Task: estimate the r2SCAN meta-GGA result for rock-salt yttrium nitride.
Answer: calculated least direct gap 0.98 eV
Measurements on YN (Fm-3m) find a smallest direct gap of 1.45 eV (powder, optical absorption edge).

Task: estimate the r2SCAN meta-GGA result for Cu2 F6 K1 Rb1 [P4/m, #83].
Answer: calculated band gap 1.39 eV